{"compound": "NaAg2Cl3", "space_group": "I4/mmm", "method": "HSE06", "V/N [Å³/atom]": 22}
{"compound": "LaMo2Si2C", "space_group": "P4/mmm", "method": "LDA", "V/N [Å³/atom]": 16}
{"compound": "HfMnAu4", "space_group": "P4/mmm", "method": "HSE12s", "V/N [Å³/atom]": 18}
{"compound": "YCd2AsO6", "space_group": "R3", "method": "PBEsol", "V/N [Å³/atom]": 12}
{"compound": "PtAu2Zn", "space_group": "P4/mmm", "method": "AM05", "V/N [Å³/atom]": 15}
{"compound": "Pb3MgSnTe5", "space_group": "R3m", "method": "B3LYP", "remark": "doubtful: this method may have relaxed the cell to another structure than the given one", "V/N [Å³/atom]": 37}
{"compound": "Ca4PSbBr2", "space_group": "P2/m", "method": "r2SCAN+SOC", "V/N [Å³/atom]": 30}
{"compound": "MgPb2I6", "space_group": "C2/m", "system": "uniaxial strain ε = +3% along [010]", "method": "r2SCAN+D3(BJ)", "V/N [Å³/atom]": 41}
{"compound": "Sr2Ca2Mg2AsP3", "space_group": "Cm", "method": "MACE-MPA-0 (machine-learned potential)", "V/N [Å³/atom]": 25}
{"compound": "Li2SnO3 (lithium stannate)", "space_group": "Cmmm", "system": "uniaxial strain ε = -1.2% along [100]", "method": "HSE06", "V/N [Å³/atom]": 10}
{"compound": "VSeBr", "space_group": "P2_1/m", "method": "HSE06+D3", "V/N [Å³/atom]": 24}
{"compound": "BaSrSn2Se6", "space_group": "Amm2", "method": "LDA", "V/N [Å³/atom]": 26}
{"compound": "wurtzite cadmium sulfide", "system": "(0001) biaxial strain, ε = +4.5%", "method": "PET-MAD-S 1.6+D3(BJ) (machine-learned potential)", "V/N [Å³/atom]": 26, "experimental value": "unstrained CdS (P63mc): volume = 25.12 Å³/atom (diffraction)"}
{"compound": "Ag2InGaO4", "space_group": "R-3m", "system": "(2+2) SL", "method": "PBEsol", "V/N [Å³/atom]": 13}
{"compound": "RbSnAs", "space_group": "R3m", "method": "WC", "V/N [Å³/atom]": 33}
{"compound": "CsSnCO3F", "space_group": "P-6m2", "method": "SevenNet-0 (machine-learned potential)", "V/N [Å³/atom]": 18}
{"compound": "layered hexagonal MgMoN2", "system": "under an applied pressure of 12 GPa", "method": "TM", "V/N [Å³/atom]": 9, "experimental value": "MgMoN2 (P63/mmc) at ambient pressure: volume = 9.68 Å³/atom (298 K, diffraction)"}
{"compound": "Hf2PdH2", "space_group": "I4/mmm", "method": "SevenNet-0 (machine-learned potential)", "V/N [Å³/atom]": 13}
{"compound": "VRhSn", "space_group": "F-43m", "method": "PBEsol", "V/N [Å³/atom]": 18}
{"compound": "RbSnAlF6", "space_group": "P1", "method": "PBEsol", "V/N [Å³/atom]": 16}
{"compound": "LiAg2SO4F", "space_group": "P-42m", "method": "r2SCAN", "V/N [Å³/atom]": 13}
{"compound": "HgZn2S2Te", "space_group": "P3m1", "method": "LDA", "V/N [Å³/atom]": 24}
{"compound": "Pd (palladium)", "system": "(110) biaxial strain, ε = +0.8%", "method": "r2SCAN", "V/N [Å³/atom]": 15, "experimental value": "unstrained Pd (Fm-3m): volume = 14.75 Å³/atom (diffraction)"}
{"compound": "RuRh3", "space_group": "Pmmm", "method": "r2SCAN", "V/N [Å³/atom]": 14}